Crystal, Symmetry, Case, Functional, Remark, Result, measured
Mg4ZnCdO6, Pm, -, SevenNet-l3i5+D3(BJ) (machine-learned potential), -, "VRH shear modulus G 81.54 GPa; aggregate Young's modulus Y (VRH) 208.7 GPa; largest normal-mode wavenumber at the simulation cell's Brillouin-zone center 601.7 1/cm; energy of mixing ΔE_mix (reference states: Mg₂ZnO₃ and Mg₂CdO₃, both in space group P21/m) 13.85 meV per atom; Poisson's ratio (Voigt–Reuss–Hill average) 0.280; longitudinal sound velocity vl (polycrystalline) 7.252 km s⁻¹", -
Bi₂ScSbS₃Te₃, "Cm, #8", -, DFT-HSE06, doubtful: it includes the strain energy of another functional's geometry, "energy of mixing ΔE_mix (reference states: Bi₂Sb₂S₃Te₃ and Bi₂Sc₂S₃Te₃, both in space group Cm) -24.49 meV per atom", -
antifluorite Be₂B, -, -, DFT-r2SCAN, -, electronic DOS in a window of about ±0.4 eV centered on the Fermi energy 0.234 states/eV per atom, -
zinc-blende GaSb, F-43m, -, SCAN, doubtful: so small a gap may close between the k-points, calculated energy gap 0.0 eV, "band gap 0.7 eV (zincblende, 300 K)"
SnGeSe2, Pmc21, "sheet, 1 layer", DFT (LDA), doubtful, ionisation energy 5.0 eV, -
(1 0 0)-oriented PtAl₂ surface, "I4/mcm, #140", d_slab = 12.2 Å, DFT-PBE, -, work function φ 4.0 eV, -
(1 0 0)-oriented tetragonal perovskite SrHfO₃ surface, -, d_slab = 5.7 Å, DFT-PBEsol, -, mean NN distance 2.072 Å; vertical distance between the film's topmost and bottommost nuclei 4.662 Å; minimum atomic pair distance r_min 1.907 Å, -
TaC, "P3m1, #156", "neutral tantalum interstitial (Taᵢ), 30-atom supercell", DFT-PBE, -, maximum change in position of a host atom 0.431 Å, -
GeSb₂STe₃, -, "neutral vacancy on the antimony sublattice (V_Sb) (site 1 of 2) in a sheet, 28-atom supercell", DFT-PBEsol, -, z_max − z_min of the atomic positions 10.29 Å; mean radial displacement of the defect's first coordination shell (positive outward) -0.013 Å; maximum change in position of a host atom 0.510 Å, -
(112̄0)-oriented NaFeO₂ surface, "R3̄m, #166", d_slab = 5.7 Å, DFT-r2SCAN, doubtful: the gap is so narrow that the bands may be crossed or inverted, calculated energy gap 0.1 eV, -
SnGeSeTe, R3m, -, DFT-PBE, doubtful: it includes the strain energy of another functional's geometry, enthalpy of formation -0.2 eV atom⁻¹, -
6H-perovskite NaBa₃Ru₂O₉, -, -, r2SCAN+rVV10, not the ground state, maximum atom-resolved spin moment 1.190 Bohr magnetons, -
Mg₂MoN₂Cl, "P6̄m2, #187", "bismuth at the molybdenum position (Bi_Mo), 1 in every 4 substituted", optB88-vdW, -, ΔE_sub 2.7 eV, -
(112̄0)-oriented CaInAlO₄ surface, "R3m, #160", d_slab = 6.8 Å, DFT-PBEsol, -, ionisation energy 5.2 eV, -
GeBiSbTe₄, "R3m, #160", "2D sheet, 1-layer slab", DFT (LDA), -, calculated min. direct gap 1.020 eV, "bulk GeBiSbTe4 (trigonal, R-3m): band gap 0.2 eV"
(0001)-oriented C40 VSi₂ surface, -, d_slab = 10.5 Å, BLYP, -, magnetic moment per atom 0.2 μB per atom, -
TiTaSi₂, "R3̄m, #166", "neutral titanium on the tantalum site (Ti_Ta), 28-atom supercell", DFT-PBE, -, mean radial displacement of the defect's first coordination shell (positive outward) -0.024 Å; maximum change in position of a host atom 0.024 Å, -
ordered GaTe₀.₅Se₀.₅, "P6₃mc, #186", "2D sheet, 2 monolayers", revTPSS, doubtful, ionisation energy 4.9 eV, -
YScInN₃, -, "film, in (010) orientation,, approximately 7 Å thick, indexed in the ordered unit cell, with Lu on the outermost Y sites", LAK, -, CBM depth below vacuum 2.6 eV, -
(1 1 0)-oriented zinc-blende Si₀.₅Ge₀.₅ surface, -, "hydrogen-terminated film, 5.9 Å thick", DFT (LDA), -, calculated energy gap 1.5 eV, "Si0.5Ge0.5 (alloy, amorphous): optical gap 1.45 eV (film, hydrogenated a-Si,Ge:H, about 50 at.% Ge, glow discharge, Tauc plot)"
Zn5SeTe4, Imm2, -, PET-OMat-S (machine-learned potential), -, wavenumber of the lowest-lying optical phonon at the Brillouin zone centre (negative if imaginary) 39.54 1/cm, -
(112̄0)-oriented AlBN₂ surface, "R3m, #160", d_slab = 7.1 Å, PET-OMAD-S (machine-learned potential), -, specific surface energy 1.4 J/m², -
ordered CdSe₀.₂₅Te₀.₇₅, "P3m1, #156", "sulfur at the tellurium position (S_Te) (site 1 of 3), 1 in every 12 substituted", HSE06@PBE, -, calculated largest gap near EF 0.942 eV; calculated HOMO-LUMO gap 0.942 eV, -
(112̄0)-oriented GeC surface, "R3̄m, #166", d_slab = 6.5 Å, PET-OMat-S (machine-learned potential), -, specific surface energy 1.5 J/m², -